Fe(IO₃)₃ (ferric iodate) [No. 173]; r2SCAN meta-GGA; calculated band gap Eg 2.0 eV; vs measured: optical gap 2.1 eV (taken as an indirect gap, at an unstated temperature, by optical absorption)